At the LDA level, the C49 titanium disilicide(001) surface (8.9 Å film) (remark: doubtful: it includes the strain energy of another functional's geometry) shows a γ_surf of 2.0 J/m².
In experiments on Mn6Ni16P7 (Fm-3m), a = 11.031 Å (diffraction). According to GGA-PBEsol, Mn6Ni16P7 [Fm-3m, No. 225] has a length of lattice vector a of 10.84 angstrom.